Simulation summary

Calculations on GaBP2 [P-4m2] (-1.5% biaxial strain in the (001) plane) with DFT (PBEsol) yield a calculated VBM–CBM gap of 0.00 eV.
Calculations on F1 Li2 [P-3m1, #164] (in the unit cell of Ag2F) with DFT (PBEsol) yield a ⟨dNN⟩ of 2.107 Å and an average of the 3 shortest interatomic distances from the Li site of 2.107 Å.
Calculations on Mo1 Sb1 [P-6m2, #187] with PET-OMAD-S (machine-learned potential) yield a bulk modulus K of 149 GPa.
Calculations on CsCl-type HfRu with DFT (PBEsol) yield a Debye temperature from elastic wave velocities of 355.9 K.
With GFN1-xTB (tight binding), we obtain for Al4 As3 P1 [P-43m, #215] a cell volume per atom of 21.5 Å³ per atom.
Calculations on Mo1 Si1 W1 [F-43m, #216] with PET-OMat-S (machine-learned potential) yield a cell volume per atom of 17.8 Å³ per atom.
With PET-OMat-S (machine-learned potential), we obtain for CoNiSn2 [P4/mmm] a Hill-averaged shear modulus GH of 8.04 GPa, an isotropic Young's modulus in the Voigt–Reuss–Hill (VRH) scheme of 23.51 GPa, a c11 of 123.9 GPa, a c12 of 90.90 GPa, a c13 of 97.39 GPa and a c33 of 124.5 GPa.
With DFT (PBEsol), we obtain for Ga1 N4 Sc1 Y2 [R-3m, #166] a c13 of 97.27 GPa, a c33 of 361.3 GPa, a c44 of 84.76 GPa, a VRH Poisson's ratio of 0.300, a polycrystalline P-wave velocity of 7.147 km s⁻¹ and a S-wave velocity of the polycrystalline material of 3.817 km s⁻¹.
With PET-OMAD-S (machine-learned potential), we obtain for Ba3 Cd1 Zn2 [P-3m1, #164] a S-wave velocity of the polycrystalline material of 1.619 km s⁻¹ and a Debye temperature from elastic wave velocities of 166.2 K.
With DFT-LDA, we obtain for hcp Hf [P63/mmc] (remark: without LO-TO splitting) a highest-frequency Γ mode without LO–TO splitting of 112 1/cm.
With DFT (PBEsol), we obtain for Ni2Ga3 [P-3m1] (+1% biaxial strain in the (0001) plane) a room-temperature resistivity of 7.7 μΩ cm.
Calculations on akimotoite (MgSiO3) with DFT-LDA yield a cell volume per atom of 8.5 Å³ per atom. Measurements on it find a volume of 8.75 Å³/atom (diffraction).
Calculations on rock-salt ZrC [Fm-3m] (at 6 GPa) with DFT (PBEsol) yield a bulk modulus K of 260 GPa. When ZrC (Fm-3m) at ambient pressure is measured, the bulk modulus is 220 GPa (single crystal, 298 K).
With PBEsol on HSE06 bands with spin–orbit coupling, we obtain for wurtzite ZnO [P6_3mc, #186] an isotropically averaged electron mobility μe at room temperature of 313.4 cm²/Vs, an electron mobility perpendicular to the c axis at room temperature of 337.4 cm²/Vs and a μn (∥ c, T = 300 K) of 265.4 cm²/Vs. Experiment gives it an electron mobility of 200 cm²/(V s) (wurtzite, bulk), an electron mobility of 150 cm²/(V s) (in the basal plane) and an electron mobility of 167 cm²/(V s) (along c).
Calculations on NiRhAl [P3m1] with DFT (PBEsol) yield a c13 of 113.7 GPa, a c33 of 414.3 GPa, a c44 of 73.11 GPa, an isotropically averaged Drude plasma energy of 5.307 eV, an unscreened plasma energy in the basal plane of 6.003 eV and a free-carrier plasma energy in the c direction of 3.524 eV.
Calculations on Bi1 Se2 Tl1 [I4/mcm, #140] with DFT (PBEsol) (remark: without LO-TO splitting) yield a highest-frequency Γ mode without LO–TO splitting of 155 1/cm.
Calculations on hexagonal MgB2 (at 20 gigapascals) with DFT-LDA yield a cell volume per atom of 8.3 Å³ per atom. As measured, MgB2 (P6/mmm) at ambient pressure has a volume of 9.68 Å³/atom (diffraction).
With DFT-LDA, we obtain for beta-Sn ((001)-plane biaxial strain: +4.5%, cell clamped out of plane) a calculated VBM–CBM gap of 0.00 eV. Experiment gives unstrained Sn (I41/amd) a band gap of 0 eV (a metal, no gap).
With PET-OMAD-S (machine-learned potential), we obtain for Cu1 In1 S2 [R-3m, #166] a cell volume per atom of 22.4 Å³ per atom. In experiments on Cu1 In1 S2 (I-42d), the volume is 21.04 Å³/atom (diffraction).
Calculations on Na2HgO2 [I4/mmm] (at 5 GPa) with DFT (PBEsol) yield a lowest optical phonon frequency at Γ (imaginary shown as negative) of 101.4 1/cm, a direction-averaged lattice contribution to the thermal conductivity at room temperature of 9.872 W m-1 K-1, a lattice thermal conductivity κ⊥ (normal to c) at room temperature of 8.956 W m-1 K-1, a c-axis phonon thermal conductivity κph at room temperature of 11.70 W m-1 K-1 and a direction-averaged lattice contribution to the thermal conductivity at room temperature with every element isotopically pure of 9.958 W m-1 K-1.
With DFT (PBEsol), we obtain for ZnSiN2 [R3m] (-1.5% biaxial strain in the (0001) plane) a bulk modulus K of 203 GPa.
With GFN1-xTB (tight binding), we obtain for Al3 As1 P2 [I-4m2, #119] (remark: without LO-TO splitting) a highest-frequency Γ mode without LO–TO splitting of 406 1/cm.
Calculations on antifluorite Na2S ((001) plane strained biaxially by -2%) with DFT (PBEsol) yield a bulk modulus K of 33 GPa. In experiments on unstrained Na2S (antifluorite, Fm-3m), the bulk modulus is 49.4 GPa (isothermal, literature value used as model input).
With DFT (PBEsol), we obtain for 2H-AlN (at 4 gigapascals) a bulk modulus K of 217 GPa. Experimentally, AlN (wurtzite, P63mc) at ambient pressure has a bulk modulus of 208 GPa.
With DFT (r2SCAN), we obtain for Al2 Nb1 Ti1 [I4/mmm, #139] a ρab (phonon-limited, 300 K) of 20.79 μΩ cm, an e-ph resistivity at room temperature (I ∥ c) of 21.14 μΩ cm, an electron-phonon coupling strength λ of 0.440 and an electronic mean free path at room temperature of 6.417 nm.
With DFT (PBE), we obtain for MgCu2 [Fd-3m] an electronic density of states near the Fermi level (within about 0.2 eV) of 0.416 states/eV per atom.
With TPSS, we obtain for SrCa3O4 [Pm-3m] a cell volume per atom of 14.9 Å³ per atom.
Calculations on NaNCO [R3m] (+1.5% biaxial strain in the (0001) plane) with DFT (r2SCAN) yield a me* of 0.63 mₑ.
Calculations on ε-HfH2 [I4/mmm, #139] ((001) plane strained biaxially by -1.6%) with DFT (PBEsol) yield a cell volume per atom of 8.4 Å³ per atom. In experiments on unstrained HfH2 (I4/mmm), the volume is 8.77 Å³/atom (diffraction).
With DFT (PBEsol), we obtain for low cristobalite (SiO2) (at 6 gigapascals) a relative volume change of -22.97 %.
Calculations on W2IrPt [Pmm2] with DFT (r2SCAN) yield a bulk modulus K of 341 GPa.
With DFT (PBE), we obtain for Li4I3Cl [Pm-3m] a ΔHf of -1.38 eV/atom.